Computed values

Within hybrid DFT (HSE06), SrZnW2O8 (strontium zinc tungsten oxide) in I-4 (remark: doubtful) is found to have a harmonic average of the effective mass of holes over crystal directions of 2.042 m₀.
Cs2ScO6Cl in Fm-3m was studied in sX-LDA, where its mean atomic volume equals 12 A^3/atom.
Within TPSS, V6Ge2P in P-62m is found to have a theoretical band gap of 0.0 eV.
Within DFT (r2SCAN), ordered In0.75Al0.25P in R3m (remark: without LO-TO splitting) is found to have a highest optical phonon frequency at Γ of 437 cm-1.
Within HSE06+D3(BJ), Ti2SiPTe2 in P-4m2 is found to have a bulk elastic modulus of 76 GPa.
BeCdSSe in Pmm2 was studied in r2SCAN+rVV10, where its enthalpy of formation equals -0.8 eV atom⁻¹.
Within r2SCAN+D3(BJ), Ti3Te2 (titanium telluride) in I4/mmm is found to have an enthalpy of formation of -0.6 eV atom⁻¹.
Within r2SCAN+rVV10, Pb2Zn2SSe3 in R3m is found to have a harmonic average of the effective mass of holes over crystal directions of 0.556 m₀.
Within hybrid DFT (HSE06), cubic spinel cadmium indate (+1% uniaxial strain along [001], other dimensions held) is found to have a theoretical minimum vertical band gap of 2.570 eV, an E_strained − E_unstrained of 0.833 meV atom⁻¹ and a uniaxial stress (tension positive) of 1.914 GPa.
AlGa3PAsSb2 in Pm was studied in HSE03, where its harmonic average of the effective mass of holes over crystal directions equals 0.134 m₀ and its mixing energy relative to Ga4PAsSb2 and Al4PAsSb2 in the Amm2 structure equals 2.013 meV atom⁻¹.
Within DFT (r2SCAN), LuSc5N6 (lutetium scandium nitride) in P-3m1 is found to have a theoretical band gap of 0.3 eV.
Within HSE12s, In3AlP2Sb2 in Pm is found to have a mean atomic volume of 28 A^3/atom.
In3Ga2AlP6 in P-4m2 was studied in HISS, where its theoretical minimum vertical band gap equals 2.438 eV.
MgCdSnS3 (magnesium cadmium tin sulfide) in P3m1 (-0.5% biaxial strain in the (11-20) plane) was studied in PET-OMat-S (machine-learned potential), where its lowest zone-center optical phonon frequency (negative if imaginary) equals 59.36 cm-1.
tetragonal iron disilicide (+2% uniaxial strain along [001]) was studied in LAK, where its mean atomic volume equals 13 A^3/atom. Measurements on unstrained FeSi2 (P4/mmm) find a volume of 12.47 Å³/atom (diffraction).
Within DFT (r2SCAN), Pd3PtAg2S6 (palladium platinum silver sulfide) in P-3m1 (at 16 GPa) is found to have a lowest zone-center optical phonon frequency (negative if imaginary) of 82.76 cm-1.